DFT results

Cu₃Ni in Cmmm, #65, external pressure of 4.5 GPa | AM05 | average volume per atom 10.8 A^3/atom
Si₂N₂O in I4/mmm, #139, external pressure of 4.5 GPa | PET-OMAD-S (machine-learned potential) | average volume per atom 10.6 A^3/atom [experiment: Si2N2O (Cmc21) at ambient pressure: volume 11.70 Å³/atom (diffraction)]
Ga₂B₂N₃As in Pmm2, #25 | LDA | average volume per atom 13.5 A^3/atom
Mo₂Nb in P3̄m1, #164, sheared by +4.5% between the [11̄00] and [0001] axes | PBE | mean nearest-neighbor separation 2.746 angstrom | minimum first-shell distance around Mo 2.742 angstrom | longest Mo–neighbour distance in the first coordination sphere 2.818 angstrom
W₂Ta in Fmmm, #69 | LDA | density of states within about 0.2 eV of the Fermi energy 0.429 states/eV per atom | mean Fermi speed 8.268 10⁵ m/s
TaSbO₅ in P2/m, #10, +1.2% (001) biaxial strain | PBEsol | longest Sb–neighbour distance in the first coordination sphere 2.073 angstrom | strain perpendicular to the (001) plane -0.608 %
TiSnN₂ in R3̄m, #166 | LDA | lowest optical phonon frequency at Γ (imaginary shown as negative) -191.2 cm⁻¹
ordered SnS₀.₅Se₁.₅, sheet | r2SCAN (remark: doubtful) | electron affinity (EA) 5.17 eV
AgNi in R3̄m, #166 | PBE | average volume per atom 14.3 A^3/atom
Cd₃SnSe₃Te in Pm, #6, lattice fixed to that of SnGe₃Se₃Te | rev-vdW-DF2 | mean nearest-neighbor separation 2.757 angstrom | ⟨d⟩ from the Cd site to its 3 NNs 2.752 angstrom
Ti₃WO₈ in C2/m, #12 | TPSS (remark: doubtful: the result may owe much to the strain of another method's geometry) | spin polarization around the Fermi energy 26.78 % | largest on-site spin moment 0.583 μ_B
alpha-MoB₂, sheared by +1.5% between the [0001] and [112̄0] axes | r2SCAN (remark: doubtful: differences from other cells or methods may come from unequal k-meshes, smearings or other settings; without LO-TO splitting) | highest Γ-point phonon frequency 850 cm⁻¹
GeBiSbTe₄ in R3m, #160, +2% (0001) biaxial strain | PBEsol | average volume per atom 30.3 A^3/atom
Hf2WMo3N6 in P3m1, at 3 GPa | r2SCAN | average volume per atom 10.5 A^3/atom
Al₃In₂BN₆ in P3m1, #156 | PBE (remark: doubtful: the gap is so narrow that the bands may be inverted) | m_h* (harmonic average over directions) 0.540 mₑ
MnCl2 in C2/m, +2.4% biaxial strain in the (001) plane | LDA | net spin moment 0.00 μB/atom
ordered ZnSe₀.₅Te₀.₅ in P3m1, #156 | vdW-DF-C09 | lowest optical phonon frequency at Γ (imaginary shown as negative) 45.65 cm⁻¹
Cu2ZnZrSe4 in I-42m | PET-MAD-S 1.6 (machine-learned potential) | ΔH_f -0.76 eV atom⁻¹
HgS in P6₃mc, #186, uniaxially strained by -1% along [112̄0] | SevenNet-l3i5 (machine-learned potential) | average volume per atom 27.0 A^3/atom [experiment: unstrained HgS (F-43m): volume 25.05 Å³/atom (diffraction)]
W3MoSSe7 in P3m1, +2% biaxial strain in the (0001) plane, other dimensions held | rev-vdW-DF2 | mean nearest-neighbor separation 2.537 angstrom | minimum first-shell distance around S 2.451 angstrom | longest S–neighbour distance in the first coordination sphere 2.451 angstrom
T′-CuLa₂O₄ in I4/mmm, #139 | PBE+D3 (remark: doubtful) | density of states within about 0.2 eV of the Fermi energy 0.134 states/eV per atom
CrLu₃O₆ in Cmc2₁, #36 | PBE+U | net spin moment 0.30 μB/atom
In₂CN in P4/mmm, #123 | PET-MAD-S 1.6 (machine-learned potential) | isotropic shear modulus μ (Hill approximation) 82.62 GPa | Hill-averaged Young's modulus 211.1 GPa | elastic constant C11 252.8 GPa | elastic constant C12 117.0 GPa | elastic constant C13 108.8 GPa | elastic constant C33 251.1 GPa
SnSSe, sheet | LDA | calculated minimum vertical band gap 1.327 eV